When CdAlBr4 in P-3, no. 147 is calculated with r²SCAN+rVV10, the density is 4.12 g/cm³, the energy above competing phases is -7 meV/atom and the cohesive energy is 2.94 eV/atom.
When alpha-mercury(I) molybdate is calculated with r2SCAN meta-GGA, the calculated least direct gap is 2.18 eV.
When BaCu2Ga in R-3m, no. 166 is calculated with phonons alone in r²SCAN, at 300 K, the mean free path of electrons at 300 K in r2SCAN is 6.3 nm.
When KSeCN (potassium selenocyanate) in Pbcm, no. 57 is calculated with r²SCAN+rVV10, the energy of formation is -0.4 eV/atom.
We ran GGA-PBEsol on RbZr3C2O2 in R-3m, no. 166 and found that its volume is 14 Å³/atom.
When RbTaO3 (rubidium tantalate) in R3m, no. 160 is calculated with HSE06 hybrid DFT, the calculated least direct gap is 4.66 eV and the density is 7.88 g/cm³.
We ran r2SCAN meta-GGA on Sr2SiP4 in I-42d, no. 122 and found that its mean electron mass is 0.89 m_e.
We ran r²SCAN+rVV10 on CsGdS2 in R-3m, no. 166 and found that its volume is 29 Å³/atom. When it is measured, the volume is 29.41 Å³/atom (293 K, diffraction).
When AcPdSi3 in I4mm is calculated with r2SCAN meta-GGA, the density is 7.18 g/cm³, the energy above competing phases is -8 meV/atom, the cohesive energy is 5.00 eV/atom and the states at Fermi level is 0.23 per eV per atom.
We ran an independent-particle absorption spectrum (r²SCAN+rVV10, shifted to HSE06's gap) on BaS3 (barium trisulfide) in P-42_1m, no. 113 and found that its birefringence at 589 nm is 0.181, its refractive index at 589 nm is 2.53 and its calculated height of the onset of absorption above the band gap is 0.14 eV.
When AgFeSe2 in Pmc2_1, no. 26 is calculated with r2SCAN meta-GGA, the mean electron mass is 2.95 m_e.
When Li3Pt2F in R-3m, no. 166 is calculated with r²SCAN+rVV10, the net moment is 0.0 μB/atom.
We ran r2SCAN meta-GGA on Li2CuGe in Fm-3m, no. 225 and found that its volume is 13 Å³/atom.
We ran r2SCAN meta-GGA on Pb(OH)Br in R3m and found that its volume is 20 Å³/atom.
When H-phase Ti2CS is calculated with phonons alone in PBEsol, at 300 K, the mean free path of electrons at 300 K is 20.7 nm.
We ran r2SCAN meta-GGA on CaZn2P2 in P-3m1, no. 164 and found that its calculated least direct gap is 1.42 eV.
We ran Pollmann-Büttner model on r²SCAN+rVV10, with the ions' screening on Hg3PCl3 in P-3m1, no. 164 and found that its binding energy of the direct exciton with the ions' screening is 0.0389 eV and its radius of the direct exciton with the ions' screening is 14.6 Å.
We ran r²SCAN+rVV10 on Li2MoAgB4 in P-6m2, no. 187 and found that its volume is 11 Å³/atom.
When Zr3GaH in Pm-3m, no. 221 is calculated with GGA-PBEsol, the logarithmic mean energy of the phonons that couple is 16.6 meV, the London penetration depth without defects is 61 nm, the coherence length without defects is 105 nm, the spread of the superconducting gap over the Fermi surface is 27 % and the product of λ and the phonons' mean square energy is 340 meV².
We ran GGA-PBEsol on Sr2InN in Cmcm, no. 63 and found that its volume is 25 Å³/atom.
We ran HSE06 hybrid DFT on SiO2 in I-42d and found that its calculated band gap is 7.7 eV. In the lab, SiO2 (amorphous, fused silica) shows a band gap of 9.0 eV (298 K).
We ran r²SCAN+rVV10 on CrF3 in R-3c and found that its energy of formation is -3.1 eV/atom. In the lab, it shows a formation enthalpy of -277 kcal/mol (298 K).
When Na2(N3)Cl in R-3m is calculated with r2SCAN meta-GGA, the net moment is 0.0 μB/atom.
When InSb2Se4Cl in C2/m, no. 12 is calculated with r²SCAN+rVV10, the volume is 26 Å³/atom.